With DFT-r2SCAN, we obtain for orthorhombic O4TiV (space group P212121, orthorhombic) a cell volume per atom of 10.5 Å³/atom.
With MACE-MPA-0 (machine-learned potential), we obtain for cubic AlNi4U (space group F-43m, cubic) (+3% equibiaxial strain in (001)) a cell volume per atom of 14.0 Å³/atom.
Calculations on monoclinic ordered Sc3Sn0.5Ge0.5Se2 (space group C2/m, monoclinic) with DFT-r2SCAN yield a cell volume per atom of 21.5 Å³/atom.
With DFT-r2SCAN, we obtain for alpha-PdTi (under uniaxial strain of -1% in the [001] direction) a cell volume per atom of 15.4 Å³/atom. In experiments on unstrained PdTi (Pm-3m), the volume is 16.08 Å³/atom (diffraction).
Calculations on orthorhombic ordered Cd0.2Hg0.8Se0.6S0.2Te0.2 (space group C2221, orthorhombic) with PET-MAD-S 1.6 (machine-learned potential) yield a cell volume per atom of 29.9 Å³/atom.
Calculations on Hf3V2Se9Te (space group P3m1) with rVV10 yield a cell volume per atom of 24.5 Å³/atom.
Calculations on hexagonal InIr2Y (space group P63/mmc, hexagonal) (under uniaxial strain of +4.5% in the [1-100] direction) with DFT-PBEsol yield a cell volume per atom of 19.2 Å³/atom.
With DFT-PBEsol, we obtain for monoclinic Cu5Fe3 (space group P2/m, monoclinic) (under 16 GPa pressure) (remark: doubtful) a cell volume per atom of 10.5 Å³/atom.
Calculations on tetragonal LaNiO2 (space group P4/mmm, tetragonal) (under uniaxial strain of +0.8% in the [001] direction) with HISS yield a cell volume per atom of 13.2 Å³/atom.
Calculations on monoclinic Br4Cs2Pb (space group C2/m, monoclinic) with DFT-r2SCAN yield a cell volume per atom of 40.4 Å³/atom.
With DFT-r2SCAN, we obtain for orthorhombic SeV (space group Pnma, orthorhombic) a cell volume per atom of 15.9 Å³/atom. Measurements on SeV (P63/mmc) find a volume of 16.59 Å³/atom (diffraction).
Calculations on NiSeS (space group P213) with DFT-PBEsol yield a cell volume per atom of 15.3 Å³/atom.
Calculations on orthorhombic Bi2SnZn (space group Pmmn, orthorhombic) with DFT-PBEsol yield a cell volume per atom of 26.5 Å³/atom.
With DFT-r2SCAN, we obtain for tetragonal Nb5Ta2 (space group I4/mmm, tetragonal) (-2% equibiaxial strain in (001)) a cell volume per atom of 17.7 Å³/atom.
With PET-MAD-S 1.6 (machine-learned potential), we obtain for tetragonal CuGa2Rh4Zn (space group I4mm, tetragonal) a cell volume per atom of 13.2 Å³/atom.
With DFT-PBEsol, we obtain for rhombohedral AsCaHZn (space group R-3m, rhombohedral) a cell volume per atom of 17.4 Å³/atom.
With DFT-PBEsol, we obtain for rhombohedral Al2Fe5 (space group R-3m, rhombohedral) a cell volume per atom of 11.6 Å³/atom.
With HSE06+D3, we obtain for C8H4As2 (space group P21/c) a cell volume per atom of 16.1 Å³/atom.
Calculations on trigonal AlGa2N2P (space group P3m1, trigonal) (under 5 GPa pressure) with PET-OMat-S (machine-learned potential) yield a cell volume per atom of 13.6 Å³/atom.
Calculations on rhombohedral ordered Rb0.75K0.25InSbH (space group R3m, rhombohedral) with DFT-HSE06 yield a cell volume per atom of 30.6 Å³/atom.
With DFT (LDA), we obtain for tetragonal Ag4F2Se (space group I4/mmm, tetragonal) a cell volume per atom of 19.3 Å³/atom.
Calculations on HfZrMo4O16 (space group C2/m) (+2% uniaxial strain along [100]) with DFT-PBEsol yield a cell volume per atom of 16.7 Å³/atom.
Calculations on PbHfN2 (space group P4/nmm) with DFT-HSE06 yield a cell volume per atom of 15.9 Å³/atom.
Calculations on MgTaAu6 (space group P4/mmm) (-1.2% biaxial strain in the (100) plane) with DFT-r2SCAN yield a cell volume per atom of 17.5 Å³/atom.